Simulation summary

1. CdPb3Sn2S6 (Pm), at 3 GPa: DFT (PBEsol) largest Sn–ligand distance in the first coordination shell 2.937 Å, change in cell volume -4.834 %
2. ordered MnAl₀.₅In₁.₅ (#69): DFT (r2SCAN) total magnetic moment per atom 1.03 μ_B/atom
3. YMn₂Ga₂C (#123), -3% uniaxial strain along [100]: hybrid DFT (HSE06) total magnetic moment per atom 0.95 μ_B/atom
4. HfPt₃S₈ (#164): optB88-vdW volume 20.0 A^3/atom
5. Sr2OsH6 (Fm-3m): PET-OMat-S+D3(BJ) (machine-learned potential) formation enthalpy -0.63 eV per atom
6. RuPdSi₂ (#123): DFT (PBEsol) near-Fermi-level density of states (DOS, window half-width ≈ 0.2 eV) 0.434 states/eV per atom, mean Fermi velocity ⟨v_F⟩ 5.253 10⁵ m/s, Hill shear modulus 57.78 GPa, polycrystalline Young's modulus (Hill) 159.3 GPa, stiffness matrix element C11 322.4 GPa, stiffness matrix element C12 157.7 GPa
7. NbNi₂Si₂ (#139): hybrid DFT (HSE06) near-Fermi-level density of states (DOS, window half-width ≈ 0.2 eV) 0.254 states/eV per atom
8. BaSrAuSb (#216): DFT (r2SCAN) hole effective mass m_h* harmonically averaged over directions 0.238 m_e
9. NiAs-type TiSe (P63/mmc): rVV10 volume 17.9 A^3/atom [observed: volume 17.06 Å³/atom (diffraction)]
10. MAX-phase Ta₂GaC, +1.2% uniaxial strain along [1-100]: DFT (r2SCAN) volume 14.2 A^3/atom
11. MoCuNi₂ (#139): WC theoretical bandgap energy 0.00 eV
12. V₂MoN₃ (#155): OFR2 formation enthalpy -1.18 eV per atom